DFT results

[r2SCAN] Ca2CoO4 (space group Fddd): bulk elastic modulus = 97 GPa
[r2SCAN+rVV10] MnS2 (space group I-42d): bulk elastic modulus = 23 GPa; vs lab value: MnS2 (pyrite, Pa-3): bulk modulus = 65.9 GPa (powder, 300 K, synchrotron XRD in diamond anvil cell)
[r2SCAN] Ga5NbRu6 (space group Cmmm): bulk elastic modulus = 234 GPa
[r2SCAN] MnCo2B (space group Cm): bulk elastic modulus = 185 GPa
[r2SCAN] CuNi2 (space group Immm): bulk elastic modulus = 198 GPa
[r2SCAN+rVV10] hafnium(IV) telluride (space group Fd-3m): bulk elastic modulus = 36 GPa
[r2SCAN] BaBr4Sr (space group P2_1/m): bulk elastic modulus = 26 GPa
[r2SCAN] Al2O3 (space group P4/m): bulk elastic modulus = 138 GPa; vs lab value: Al2O3 (phase not stated): bulk modulus = 254.4 GPa (298 K, crystalline)
[r2SCAN] Al8BeCu23 (space group Fm-3m): bulk elastic modulus = 151 GPa
[r2SCAN] barium monoferrite (space group P6_3): bulk elastic modulus = 71 GPa
[r2SCAN] Ba2Si(BF4)2F6 (space group R3): bulk elastic modulus = 36 GPa
[r2SCAN] CaFe4Al6Si2 (space group Immm): bulk elastic modulus = 117 GPa
[r2SCAN] CMn4 (space group Pm-3m): bulk elastic modulus = 102 GPa
[r2SCAN] IrRh2Sn (space group Pmmn): bulk elastic modulus = 242 GPa
[PBEsol] gallium orthotantalate (space group I4_1/a): bulk elastic modulus = 249 GPa
[PBEsol] B2FeNb (space group Pnma): bulk elastic modulus = 284 GPa
[r2SCAN+U] LuFe2CrO6 (space group R3): bulk elastic modulus = 194 GPa
[r2SCAN] BiO4Ru (space group C2/c): bulk elastic modulus = 103 GPa
[r2SCAN+rVV10] SeTeZn2 (space group Pna2_1): bulk elastic modulus = 59 GPa
[r2SCAN] Cu4MgY (space group F-43m): bulk elastic modulus = 103 GPa
[r2SCAN] FeGa4Ge2La (space group P4/mmm): bulk elastic modulus = 80 GPa
[r2SCAN] Be16Pd15Ru (space group Fm-3m): bulk elastic modulus = 191 GPa
[PBEsol] NiPd3 (space group P63/mmc): bulk elastic modulus = 203 GPa
[r2SCAN] B2Fe2IrMn (space group I4_1md): bulk elastic modulus = 227 GPa